First-principles data

| Compound | Symmetry | System | Method | Remark | Result | measured |
|---|---|---|---|---|---|---|
| Cd₂PtSr | Cmcm | - | PET-OMat-S (machine-learned potential) | - | bulk modulus B 48 GPa | - |
| CoGe₂ | Cmce | [100] axis strained uniaxially by -1% | CHGNet 0.3.0 (machine-learned potential) | - | E_strained − E_unstrained 0.482 meV per atom; σ (uniaxial, tension positive) -0.922 GPa | - |
| Ca₂O₄Sn | Pbam | (001) plane strained biaxially by +3% | DFT-PBEsol | - | E_strained − E_unstrained 17.28 meV per atom; average in-plane stress (tensile positive) 7.039 GPa | - |
| Ag₃La₄Pd | Pmm2 | (001) plane strained biaxially by -1.5% | DFT (r2SCAN) | - | mean density of states in a window of roughly ±0.2 eV centred on EF 0.870 states/eV per atom; E_strained − E_unstrained 1.407 meV per atom; average in-plane stress (tensile positive) -0.572 GPa | - |
| Mg₂O₆SrU | R3̄ | - | MACE-MPA-0 (machine-learned potential) | - | shear modulus (VRH average) 48.45 GPa; aggregate Young's modulus Y (VRH) 127.1 GPa; elastic stiffness constant C11 183.8 GPa; elastic stiffness constant C12 75.56 GPa; elastic stiffness constant C13 68.61 GPa; elastic stiffness constant C33 221.1 GPa | - |
| GaNi₃Pd₄ | I4/mmm | - | DFT-PBEsol | - | formation energy from the elements -0.19 eV per atom | - |
| F₄H₂Zn | C2/m | - | SCAN0 | - | theoretical band gap 8.12 eV | - |
| AlGd₃O | P4̄m2 | at 3 GPa | vdW-DF-cx+U | - | mean density of states in a window of roughly ±0.4 eV centred on EF 0.490 states/eV per atom; highest spin moment of any atom 6.974 μB | - |
| O₉Sr₃Ta₂Ti | P3̄m1 | [112̄0] axis strained uniaxially by -0.8% | DFT-PBEsol | - | V/N 12.6 Å³/atom | - |
| Pd₄Sb₄Zr₃ | I4̄2m | - | DFT (r2SCAN) | - | a-axis lattice constant 6.349 Å; lattice constant c 12.52 Å; crystallographic density Dx 7.808 g/cm^3; average distance from each atom to its closest neighbor 2.713 Å | - |
| Li₂PS₂SbSe₂ | Pm | - | DFT-PBEsol | - | crystallographic density Dx 3.911 g/cm^3; average distance from each atom to its closest neighbor 2.424 Å; a-axis lattice constant 3.942 Å; b-axis lattice constant 3.768 Å; lattice constant c 33.37 Å; ∠(a, c) of the conventional cell 92.61 degrees | - |
| INU | P4/nmm | - | rev-vdW-DF2 | - | net magnetic moment μ 0.67 μB per atom | - |
| Co4Pd4Pt5 | I4/m | - | vdW-DF | - | mean density of states in a window of roughly ±0.4 eV centred on EF 1.140 states/eV per atom; spin polarization around the Fermi energy -48.56 %; highest spin moment of any atom 1.933 μB | - |
| Bi₃InSe₆ | R3̄m | R3̄m-type order, 17% pairs of dissimilar atoms | MACE-MPA-0 (machine-learned potential) | doubtful: it includes the strain energy of another functional's geometry | formation energy from the elements -0.42 eV per atom | - |
| CsHPb | P2₁/m | - | DFT-PBEsol | - | lowest optical-branch frequency at the BZ center (negative for an imaginary mode) 44.00 cm^-1 | - |
| Ag2TeCl6 | R-3 | R-3 order with 33% unlike pairs | r2SCAN+D3(BJ) | - | crystallographic density Dx 4.130 g/cm^3; average distance from each atom to its closest neighbor 2.598 Å; a-axis lattice constant 6.454 Å; lattice constant c 37.19 Å | - |
| Co3Zn2B2 | Cmmm | on the lattice of Co3Al2B2 | DFT (r2SCAN) | - | mean density of states in a window of roughly ±0.2 eV centred on EF 0.362 states/eV per atom; spin polarization around the Fermi energy -15.17 %; highest spin moment of any atom 1.660 μB | - |
| CoRuTa | P6₃/mmc | - | DFT-PBEsol | - | V/N 13.4 Å³/atom | - |
| Al₂Te₃ | I4₁md | [110] axis strained uniaxially by +3.6% | CHGNet 0.3.0+D3(BJ) (machine-learned potential) | - | E_strained − E_unstrained 0.998 meV per atom; σ (uniaxial, tension positive) 0.384 GPa | - |
| Cu₃NiO₆ | Cmmm | - | CHGNet 0.3.0 (machine-learned potential) | without LO-TO splitting | highest phonon wavenumber at q = 0 (without LO–TO splitting) 615 cm^-1 | - |
| Mg6SeS2Te3 | P31m | +1% biaxial strain in the (0001) plane, other dimensions held | r2SCAN0 | - | theoretical lowest direct band-gap energy E_dir 3.451 eV | - |
| ordered Ba₀.₅Sr₀.₅TiO₃ | P4mm | (001) plane strained biaxially by +1.6%, remaining dimensions unchanged | DFT-PBEsol | without LO-TO splitting | highest phonon wavenumber at q = 0 (without LO–TO splitting) 748 cm^-1 | - |
| Pd2GeS6 | C2/m | - | TM | - | absorption edge at α = 10 μm⁻¹ 1.293 eV; R(589 nm) 51.51 %; n at 589 nm 4.336; k (589 nm) 2.701; n at 193 nm 2.031; k (193 nm) 1.447 | - |
| AgCu₂In₂NiZr₂ | P4̄m2 | - | DFT-PBEsol | - | V/N 16.5 Å³/atom | - |
| Ru2Al3 | I4/mmm | - | SCAN+rVV10 | - | V/N 13.3 Å³/atom | - |
| Co₅Hf₆Mo | Immm | - | SevenNet-0 (machine-learned potential) | without LO-TO splitting | highest phonon wavenumber at q = 0 (without LO–TO splitting) 153 cm^-1 | - |
| ordered Ba₀.₂₅Ca₀.₇₅Se | Cmmm | - | hybrid DFT (HSE06) | - | V/N 28.8 Å³/atom | - |
| O₅Ta₂ | Pmmn | [100] axis strained uniaxially by +0.5% | DFT-PBEsol | - | theoretical lowest direct band-gap energy E_dir 2.681 eV | unstrained O5Ta2 (Amm2): band gap 4.0 eV (powder, diffuse reflectance) |
| Au₄CuIn | F4̄3m | - | DFT (r2SCAN) | - | formation energy from the elements 0.11 eV per atom | - |
| ordered In₀.₅Al₀.₅P₀.₅Sb₀.₅ | P3m1 | in the InGaPSb lattice | WC | doubtful: the gap is so narrow that the bands may be crossed or inverted | theoretical lowest direct band-gap energy E_dir 0.039 eV | - |
| AlCo₂CuGaTi | Pmm2 | Pmm2-type order, 50% pairs of dissimilar atoms | DFT-PBEsol | - | theoretical band gap 0.00 eV | - |
| C₂₂H₁₂N₂O₂S | P1̄ | at 1 GPa | r2SCAN+D3(BJ) | doubtful | hole effective mass (harmonic mean over directions) 5.455 m_0 | - |